Calculated properties

formula & space group & expt. & method & bulk modulus B [GPa] \\
\hline
Ti2TaGe & P4/mmm & - & PET-MAD-S 1.6 (machine-learned potential) & 134 \\
YAgS2 & P3m1 & - & GGA-PBEsol & 73 \\
Hf2RuPdBi2 & I-42d & - & PET-OMat-S (machine-learned potential) & 114 \\
chalcopyrite ZnSiP2 & I-42d & bulk modulus = 97.5 GPa (powder) & r²SCAN & 95 \\
ordered ZrIn$_{0.5}$Al$_{0.5}$ & P4/mmm, tetragonal & - & PET-OMAD-S (machine-learned potential) & 103 \\
Cd3ZnSTe3 & Amm2 & - & GGA-PBEsol & 45 \\
Ga$_2$AgLiS$_4$ & I$\bar{4}$, tetragonal & - & HSE & 55 \\
NiCu$_2$AsS$_4$ & I$\bar{4}$2m, tetragonal & - & GGA-PBEsol & 87 \\
Hf2PdAu3 & P4mm & - & MACE-MPA-0 (machine-learned potential) & 171 \\
Ti3TaIn2 & P-3m1 & - & GGA-PBEsol & 131 \\
Cd4ZnSTe4 & R3m & - & PET-OMAD-S (machine-learned potential) & 44 \\
Sc$_5$GeSe$_3$S$_2$ & Cm, monoclinic & - & PET-OMAD-S (machine-learned potential) & 71 \\